Computed values

formula	symmetry	case	measured	functional	remark	result
Y2Pt2In	Immm	-	-	PBEsol	-	bulk elastic modulus 116 GPa
ordered InSnI0.5Br2.5	Cm	-	-	PBEsol	-	atomic volume 34.9 Å^3/atom
Ni2FeTe4	C2/m	at 2.5 GPa	-	r2SCAN	doubtful: the average over energy may be far from the value at the Fermi level itself, and can even change the other way	density of states N(E) averaged over approximately EF ± 0.2 eV 0.702 states/eV per atom
Al3Rh4Ti	P4/mmm	-	-	r2SCAN+SOC	-	E_f -1.11 eV per atom
Zn5S3Te2	Imm2	-	-	PBEsol	doubtful	orientationally averaged electronic relative permittivity εr,∞ 7.548; average lattice thermal conductivity at 300 K 8.972 W/m-K; Tr(κL)/3 at 300 K with zero isotopic mass variance 9.344 W/m-K; orientationally averaged refractive index in the long-wavelength limit 2.747
zinc-blende BN	-	+2.4% uniaxial strain along [111]	-	LDA	-	energy relative to the unstrained structure 10.07 meV/atom; tension-positive uniaxial stress 22.85 GPa
InGa4Al2As7	R3m	-	-	PBE0+SOC	-	calculated bandgap energy 1.65 eV
ZnRh2Hf	Immm	-	-	HSE06	-	density of states N(E) averaged over approximately EF ± 0.4 eV 0.163 states/eV per atom
Zn2Pt2Ba	I4/mmm	-	-	PBEsol	-	c33 132.1 GPa; c44 34.53 GPa; polarization-averaged intraband plasma energy 4.475 eV; ωp (basal plane) 4.526 eV; c-axis unscreened plasma energy 4.371 eV; ⟨ρλ⟩ (orientational average) 16.31 10⁻¹⁶ Ω m²
KN3	R-3m	-	KN3 (I4/mcm): highest zone-centre phonon 2002 cm⁻¹ (infrared)	BLYP+D3(BJ)	without LO-TO splitting	highest-frequency Γ mode without LO–TO splitting 2022 cm-1
FeK2GeTe4	I-42m	+0.5% uniaxial strain along [001]	-	mTASK	-	max. atomic spin moment ms 3.638 μ_B
Ga2Nb3	P4/mbm	-	-	HSE06	-	E_f -0.48 eV per atom